DFT results

SrH4O3 (Pmc21), -0.8% biaxial strain in the (100) plane by HSE06@PBE → theoretical minimum vertical band gap 6.284 eV
SnSiC$_2$ (P6$_3$mc, #186), shear strain of +1.5% between the [1$\bar{1}$00] and [0001] directions by GW (G0W0 from PBE) → theoretical electronic band gap 1.70 eV
4H diamond (C) (P63/mmc), +1.6% uniaxial strain along [0001] by WC → theoretical electronic band gap 4.57 eV [measured: unstrained C (diamond II, Fd-3m): band gap 5.47 eV]
Li$_2$TaNbO$_6$ (R$\bar{3}$, #148), under biaxial strain of +0.8% in the (0001) plane by optB88-vdW → theoretical minimum vertical band gap 3.000 eV
Nb$_4$BCS$_2$ (P$\bar{3}$m1, #164) by DFT (PBE) → D(E) averaged from about 0.2 eV below to about 0.2 eV above E$_F$ 0.417 states/eV per atom
Pt3NiGeSi3 (Pm), -0.8% biaxial strain in the (001) plane by DFT (PBE) → atomic volume 14.9 A^3/atom
Ga$_2$Al$_2$P$_3$As (Cm, #8) by HSE06@PBE → theoretical minimum vertical band gap 1.987 eV
SrLiMnAs$_2$ (I$\bar{4}$m2, #119) by DFT (PBEsol) → net magnetization 0.75 Bohr magnetons per atom
HfZr$_2$SiO$_8$ (Cm, #8) by r2SCAN meta-GGA → E$_f$ -3.46 eV/atom
ScNbC$_2$ (R$\bar{3}$m, #166) by PET-OMat-S (machine-learned potential) (remark: without LO-TO splitting) → highest optical phonon frequency at Γ 672 cm⁻¹
WMoO$_6$ (Cmm2, #35) by DFT (PBE) (remark: doubtful) → direction-averaged hole mass m$_h$ (harmonic mean) 1.747 m0
Gd$_2$Co$_2$AlAs (P4mm, #99) by DFT (PBE) → volumetric mass density 7.828 g/cm3, avg. NN distance r$_{NN}$ 2.599 Å, a-axis length 4.091 Å, lattice parameter c 6.772 Å, first-shell ⟨d⟩ at the Gd site 3.034 Å
rhombohedral antimony triiodide (R$\bar{3}$, #148), under biaxial strain of -0.5% in the (0001) plane by PET-OMat-S+D3(BJ) (machine-learned potential) → atomic volume 40.1 A^3/atom [measured: unstrained SbI3 (R-3): volume 42.20 Å³/atom (diffraction)]
Si2CGe (R3m) by DFT (PBE) (remark: doubtful: it includes the strain energy of another functional's geometry) → E$_f$ 0.35 eV/atom
Si$_9$C (Imm2, #44), shear strain of +2.25% between the [001] and [010] directions by SevenNet-l3i5 (machine-learned potential) → ΔE vs. the undeformed cell 1.740 meV per atom, τ$_{shear}$ 1.351 GPa
Mg$_3$F$_2$Br$_4$ (I4/mmm, #139) by DFT (PBEsol) → theoretical minimum vertical band gap 3.307 eV